Computed values

Formula	Case	Method	Volume [Å³/atom]	experiment
C15 ZrZn₂	P = 2 GPa	PET-MAD-S 1.6 (machine-learned potential)	16.1	ZrZn2 (Fd-3m) at ambient pressure: volume 16.86 Å³/atom (diffraction)